Calculated properties

Cu4BN2Cl (space group P4/mmm) was studied in GGA-PBEsol, where its volume equals 11.8 Å³/atom.
InGa6As7 (space group R3m) ((11-20)-plane biaxial strain: +1.6%) was studied in PET-MAD-S 1.6+D3(BJ) (machine-learned potential), where its volume equals 23.8 Å³/atom.
Ge2SbGaTe5 (space group P3m1) ((0001)-plane biaxial strain: +1.5%) was studied in rev-vdW-DF2, where its volume equals 28.6 Å³/atom.
Within rSCAN, Ba2SnTiO6 (space group P4mm) (started as P4mm) is found to have a volume of 13.5 Å³/atom.
ordered NaPbCl1.5I1.5 (space group P-4m2) (at 2 GPa) was studied in DFT-LDA, where its volume equals 35.6 Å³/atom.
Within r²SCAN, Bi4PO4I (space group C2/m) is found to have a volume of 20.1 Å³/atom.
Within GGA-PBEsol, IrNi2Si6 (space group P-3m1) is found to have a volume of 13.8 Å³/atom.
Within GGA-PBEsol, Mn3PtTe4 (space group C2/m) (spins antiparallel between neighbouring (010) planes) is found to have a volume of 20.6 Å³/atom.
Within DFT-LDA, 3R-MoSSe (space group R3m) is found to have a volume of 18.0 Å³/atom.
Within r²SCAN+D3(BJ), chalcopyrite lithium thioindate (space group I-42d) is found to have a volume of 22.4 Å³/atom. Measurements on LiInS2 (Pna21) find a volume of 22.43 Å³/atom (diffraction).
Within DFT-LDA, WSSe (space group P-3m1) is found to have a volume of 18.3 Å³/atom.
Within GGA-PBE, NaFeSn (space group P6_3/mmc) (remark: not the ground state) is found to have a volume of 19.5 Å³/atom.